Simulation summary

Task: estimate the DFT-r2SCAN result for Li2MgSiTe4 in I-4 (remark: without LO-TO splitting).
Answer: highest optical phonon frequency at Γ 359 cm⁻¹

Q: What does PBE0 give for Ba7SrCaSi12O15(CN2)6N8 in P1, #1 (remark: without LO-TO splitting)?
A: The highest optical phonon frequency at Γ is 2328 cm⁻¹.

Task: estimate the r2SCAN+rVV10 result for InS in P6_3mc, #186 (remark: without LO-TO splitting).
Answer: highest optical phonon frequency at Γ 296 cm⁻¹
When InS (Pnnm) is measured, the highest zone-centre phonon is 317.6 cm⁻¹ (single crystal, 300 K, Raman scattering).

Q: What does r2SCANh give for Nb8SiO22 in C2, #5 (remark: without LO-TO splitting)?
A: The highest optical phonon frequency at Γ is 1065 cm⁻¹.

Task: estimate the DFT-r2SCAN result for HfTiO4 in C2/c (remark: without LO-TO splitting).
Answer: highest optical phonon frequency at Γ 802 cm⁻¹

Task: estimate the DFT-HSE06 result for BaWNF5 in Pmn2_1, #31 (remark: without LO-TO splitting).
Answer: highest optical phonon frequency at Γ 1019 cm⁻¹

Task: estimate the r2SCAN+U result for SrMn(CO3)2 in R-3 (remark: without LO-TO splitting).
Answer: highest optical phonon frequency at Γ 1430 cm⁻¹

Task: estimate the DFT-HSE06 result for SrCuBSe3 in P6_3/m, #176 (remark: without LO-TO splitting).
Answer: highest optical phonon frequency at Γ 744 cm⁻¹

Task: estimate the DFT-HSE06 result for GeSi7O16 in P3121 (remark: without LO-TO splitting).
Answer: highest optical phonon frequency at Γ 1217 cm⁻¹

Q: What does DFT-HSE06 give for Na2PdC4 in C2/m, #12 (remark: without LO-TO splitting)?
A: The highest optical phonon frequency at Γ is 2050 cm⁻¹.

Task: estimate the DFT-r2SCAN result for KNa2PO4 in Pmn2_1, #31 (remark: without LO-TO splitting).
Answer: highest optical phonon frequency at Γ 1054 cm⁻¹

Q: What does r2SCAN+U give for CrWO5 in P4/n, #85 (remark: without LO-TO splitting)?
A: The highest optical phonon frequency at Γ is 962 cm⁻¹.